Calculated properties

KLaSn<sub>2</sub>O<sub>6</sub> [P4/mmm], -1% [001] uniaxial strain; PBEsol; CBM effective mass: 0.21 mₑ
Co<sub>4</sub>MgGe [P-6m2]; PBE; cell length a: 4.140 Å; unit-cell parameter c: 4.908 Å; calculated density: 7.583 g/cm³; average nearest-neighbour interatomic distance: 2.404 Å; shortest Ge–neighbor distance in the first coordination shell: 2.390 Å; distance from germanium to the furthest atom in its first coordination sphere: 2.682 Å
Na<sub>3</sub>LiBrCl<sub>3</sub> [R3m]; PBE; cell length a: 8.646 Å; unit-cell parameter c: 10.79 Å; calculated density: 1.870 g/cm³; average nearest-neighbour interatomic distance: 2.550 Å
Ga<sub>3</sub>PAsSb [P3m1]; PBE (remark: without LO-TO splitting); highest-frequency Γ mode without LO–TO splitting: 329 cm-1
Tl2CdGeTe4 [I-42m]; PET-MAD-S 1.6 (machine-learned potential) (remark: without LO-TO splitting); highest-frequency Γ mode without LO–TO splitting: 218 cm-1
high quartz (silica), (0001) plane strained biaxially by -1.6%; PBEsol; mean atomic volume: 14 Å³ per atom; vs lab value: unstrained SiO2 (P6222): volume = 13.23 Å³/atom (diffraction)
Ti<sub>2</sub>NbVSi<sub>4</sub> [Pmmm], (001) plane strained biaxially by +3%; PBE; DOS within ~0.2 eV of E<sub>F</sub>: 0.613 states/eV per atom; total energy per atom referenced to zero strain: 12.70 meV atom⁻¹; average in-plane normal stress (+ tensile, − compressive): 4.609 GPa
Ru (ruthenium), (10-10) plane strained biaxially by -1.6%; GFN1-xTB (tight binding); total energy per atom referenced to zero strain: 10.59 meV atom⁻¹; average in-plane normal stress (+ tensile, − compressive): -8.578 GPa
PdMoTe<sub>4</sub> [P-3m1]; rev-vdW-DF2; DOS within ~0.2 eV of E<sub>F</sub>: 0.655 states/eV per atom
HfTiN<sub>2</sub> [P4/nmm], same cell size and shape as HfScN<sub>2</sub>; PBE (remark: without LO-TO splitting); highest-frequency Γ mode without LO–TO splitting: 555 cm-1
ScBN<sub>2</sub> [R3m], same cell size and shape as InBN<sub>2</sub>; PBE; hole effective mass (harmonic mean over directions): 0.715 mₑ
SnSiO<sub>4</sub> [I4<sub>1</sub>md]; PBEsol; CBM effective mass: 0.28 mₑ